formula & symmetry & case & theory & atomic volume [Å³ per atom] & expt. \\
\hline
Mg₂ZnTe₃ & P3̄m1 & - & r2SCAN & 25 & - \\
Ti₄Ga₃ & P6/mmm & - & HSE06 & 16 & - \\
CrRh2 & P63/mmc & - & LDA & 13 & - \\
CsVS3 & C2221 & - & HSE06 & 27 & - \\
GeF4 & I-43m & - & rVV10 & 15 & volume 16.50 Å³/atom (diffraction) \\
wurtzite boron phosphide & - & +1.6% uniaxial strain along [0001] & r2SCAN & 12 & unstrained BP (F-43m): volume 11.77 Å³/atom (diffraction) \\
Ca₂AlF₈ & C2/m & - & r2SCAN+D3(BJ) & 12 & - \\
HfSnSSe₃ & Cm & - & r2SCAN+rVV10 & 25 & - \\
SnSi2 & P3m1 & - & PBEsol & 24 & - \\
HfCuNiAl & P6₃mc & - & HSE12s & 15 & - \\
Pt₃B & P6₃22 & - & OFR2 & 14 & - \\
LaNiCuGa & R3m & - & r2SCAN+rVV10 & 19 & - \\
MgK2ZnH6 & Fm-3m & - & r2SCAN+D4 & 12 & - \\
VZn₃ & Pm3̄m & - & LDA & 13 & volume 14.24 Å³/atom (diffraction) \\
ordered HgS₀.₈Se₀.₂ & Imm2 & - & PET-OMat-S (machine-learned potential) & 28 & - \\
ε-Cu₃Sn & Pmmn & - & MACE-MPA-0 (machine-learned potential) & 14 & volume 14.05 Å³/atom (diffraction) \\
Sn₂ZrS₃Te₃ & P3m1 & - & r2SCAN+rVV10 & 27 & - \\
Cu2GeTe3 & Imm2 & -2.25% uniaxial strain along [001] & PET-OMat-S (machine-learned potential) & 27 & - \\
ordered BaGa₀.₅Al₀.₅ & R3m & - & LDA & 37 & - \\
ordered Cs₀.₅K₀.₅H & R3m & - & PBEsol+D4 & 25 & - \\
ordered RbAl₀.₂₅Ga₀.₇₅Si₀.₅Ge₀.₅ & Imm2 & - & r2SCAN & 30 & - \\
InGa₂NAs₂ & Cm & - & LDA & 19 & - \\
Rb₄AuI₃ & Cmmm & - & r2SCAN & 49 & - \\
Y₃Au₂In & P4/mmm & +2% biaxial strain in the (100) plane & HSE06 & 25 & - \\